DFT results

formula & space group & observed & functional & ΔEf [eV per atom] \\
\hline
tetragonal BiOBr & P4/nmm & formation enthalpy = -297 kJ/mol & BEEF-vdW & -1.15 \\
GaF3 & R-3c, No. 167 & formation enthalpy = -278 kcal/mol (single crystal, 298 K) & vdW-DF3-opt2 & -2.71 \\
LuNiC2 & Amm2 & - & LAK & -0.26 \\
AuCl3 & P21/c, No. 14 & formation enthalpy = -117.6 kJ/mol (298.15 K) & optB86b-vdW & -0.43 \\
cubic Laves phase Pt2Pr & - & - & DFT-LDA & -1.03 \\
LiH3Se2O6 & Pc, No. 7 & formation enthalpy = -1371.7 kJ/mol (single crystal, 298.15 K, solution calorimetry) & r2SCAN+D3 & -1.13 \\
AlTi2N & P63/mmc, No. 194 & - & optB88-vdW & -1.28 \\
beta-Ga2O3 & C2/m, No. 12 & formation enthalpy = -1083.5 kJ/mol, or -2.2459 eV/atom (298 K) & vdW-DF3-opt2 & -2.00 \\
FeSi-type OsSi & P213, No. 198 & formation enthalpy = -0.338 eV/atom (298 K) & HSE06, corrected for spin-orbit coupling & -0.48 \\
orthorhombic BaBr2 & - & formation enthalpy = -757.8 kJ/mol, or -2.618 eV/atom (298.15 K, evaluated thermochemical table) & PET-MAD (a learned potential that was trained on r2SCAN), at its own relaxed structure and not DFT's & -2.56 \\
Hg3Cs2S4 & Ibam, No. 72 & - & PBE0 & -0.70 \\
YNiAl2 & Cmcm & - & GGA-PBE & -0.66 \\
Li2SO4·H2O & P21, No. 4 & formation enthalpy = -411.57 kcal/mol for Li2SO4(H2O) (298 K) & PBE+D3 & -1.69 \\
Ni2Ti4O & Fd-3m, No. 227 & - & revTPSS & -1.10 \\
SmCrO3 & Pnma & - & optB86b-vdW & -2.97 \\
Lu5Ge3 & P63/mcm, No. 193 & formation enthalpy = -745 kJ/mol, or -0.965 eV per atom (give or take 0.023, at 298 K) & GGA-PBE & -0.77 \\
CuGd2O4 & I4/mmm, No. 139 & - & DFT-LDA & -2.96 \\
Ba4Cu3Ge20 & Pm-3n & - & r2SCAN0 & -0.31 \\
mixed-valence perovskite AuCsCl3 & - & - & optB86b-vdW & -1.25 \\
Bi5Ti3Cs & P6/mmm, No. 191 & - & rev-vdW-DF2 & -0.33 \\
SnSr2Se5 & P21212, No. 18 & - & PBE+D3 & -1.23 \\
Mn5Si3-type Zr5Si3 & - & formation enthalpy = -613 kJ/mol & rev-vdW-DF2 & -0.83 \\
calcite-type NiCO3 & - & formation enthalpy = -694.5 kJ/mol, or -1.44 eV/atom (298.15 K) & MS2 & -1.31 \\
GaDy4SbS9 & Aea2, No. 41 & - & HSE06+D3 & -1.84 \\
Ta4Ba5O15 & P-3m1, No. 164 & - & BEEF-vdW & -3.08 \\
CrB-type PtZr & - & formation enthalpy = -190 kJ/mol & MACE-MPA-0 (a learned potential that was trained on PBE), at its own relaxed structure and not DFT's & -1.08 \\
Na2Be4B4O11 & P1, No. 1 & - & BEEF-vdW & -2.51 \\
GdNi & Cmcm & formation enthalpy = -60.6 kJ/mol (powder, direct synthesis calorimetry) & r2SCAN0 & -0.17 \\
LaIr2 & Fd-3m & - & LAK & -0.77 \\
klockmannite CuSe & P63/mmc & formation enthalpy = -41 kJ/mol, or -0.21 eV/atom (298 K, thermochemical tables) & revPBE & -0.10 \\
MnI2 & P-3m1, No. 164 & formation enthalpy = -59.3 kcal/mol (298 K) & r2SCAN+U+rVV10, corrected for spin-orbit coupling & -0.83 \\
ceria (CeO2) & - & formation enthalpy = -260.2 kcal/mol (fluorite, 298 K) & r²SCAN & -3.72 \\